According to MACE-MPA-0 (machine-learned potential), hexagonal Sr2Zn3Al [P-6m2] has a heat of formation of -0.2 eV atom⁻¹.
According to LDA, B1 scandium monoselenide (-1% biaxial strain parallel to (001)) has a lowest q = 0 optical phonon frequency ν_opt (minus sign if imaginary) of 251.5 cm⁻¹.
At the vdW-DF-cx level, orthorhombic PtPd [Pmmn] shows a calculated E_g of 0.0 eV.
According to HSE06, tetragonal CaMg2Ag2 [I4/mmm] (-1% biaxial strain parallel to (100)) has a mean density of states in a window of roughly ±0.2 eV centred on E_F of 0.402 states/eV per atom.
At the HSE06 level, cubic boron monoarsenide (-1% [001] uniaxial strain) shows a calculated E_g of 1.7 eV. Experimentally, unstrained BAs (zincblende, F-43m) has a band gap of 1.82 eV.
At the r2SCAN level, rhombohedral CuAuSn [R-3m] shows a mean atomic volume of 19 Å3/atom.
At the HSE06 level, monoclinic HfNbVN3 [Cm] shows a calculated E_g of 0.0 eV.
At the r2SCAN level, cubic Cu3AsSe4 [P-43m] shows a unit-cell parameter a of 5.557 Å, a D_calc of 5.627 g/cm^3 and an average nearest-neighbor distance of 2.395 Å. In the lab, Cu3AsSe4 (I-42m) shows a density of 5.61 g/cm³.
According to PBEsol, orthorhombic TaNbMo8 [Cmmm] (+1% biaxial strain parallel to (001)) has a lowest q = 0 optical phonon frequency ν_opt (minus sign if imaginary) of 109.2 cm⁻¹.
According to HSE06, MgCd2SeSTe [Cm] (+3% biaxial strain in the (001) plane) has a lowest q = 0 optical phonon frequency ν_opt (minus sign if imaginary) of 52.71 cm⁻¹.
At the MACE-MPA-0 (machine-learned potential) level, hexagonal CsY2TlTe4 [P-6m2] shows a lowest q = 0 optical phonon frequency ν_opt (minus sign if imaginary) of 26.07 cm⁻¹.
At the PBEsol+DMFT level, TiO2 [Pna21] (on the lattice of GeO2) shows a highest long-lived on-site d-electron moment in the paramagnetic (PM) phase of 0.000 μB and a largest instantaneous d-shell magnetic moment of 1.205 μB.
According to BEEF-vdW, orthorhombic In4GaAsSb4 [Imm2] has a mean atomic volume of 35 Å3/atom.
At the HSE06 level, orthorhombic cobalt monoboride (CoB) [Pnma] (-1.6% biaxial strain parallel to (001)) shows a mean atomic volume of 7 Å3/atom. As measured, unstrained CoB (Pnma) has a volume of 7.86 Å³/atom (diffraction).
According to r²SCAN+SOC, SrIrCuZn [R3m] has a heat of formation of -0.2 eV atom⁻¹.
At the optPBE-vdW level, monoclinic lanthanum monochloride (LaCl) [C2/m] shows a mean density of states in a window of roughly ±0.4 eV centred on E_F of 1.126 states/eV per atom.
At the OFR2 level, trigonal NiTiAl2 [P3m1] shows a mean atomic volume of 14 Å3/atom.
According to PBEsol, YCd2PO6 [R-3] has a total (electronic + ionic) dielectric constant of 32.
According to WC, rock-salt ZnO [Fm-3m] has a mean atomic volume of 10 Å3/atom. Experiment gives ZnO (P63mc) a volume of 11.90 Å³/atom (293 K, diffraction).
At the LAK level, monoclinic Al2SnGeSe3S [Cm] (remark: doubtful: it relaxed to a cell whose proportions differ from the given one's by over 8%) shows a mean atomic volume of 27 Å3/atom.
At the r2SCAN level, orthorhombic Pb3ZnS4 [Amm2] shows a mean atomic volume of 25 Å3/atom.
According to PBE0, tetragonal SrAg2S2 [I4/mmm] has a calculated minimum vertical band gap of 2.371 eV.
At the PET-OMAD-S (machine-learned potential) level, tetragonal tin monophosphide shows a C44 of 26.60 GPa, a Poisson's ratio ν_H in the Hill approximation of 0.258, a polycrystalline longitudinal elastic wave velocity v_l of 4.204 km/s, a v_t (polycrystal) of 2.401 km/s and a Debye characteristic temperature from elastic data of 285.1 K.
According to PBEsol, monoclinic VTi3Si2Ge2 [Pm] has a Debye characteristic temperature from elastic data of 509.4 K.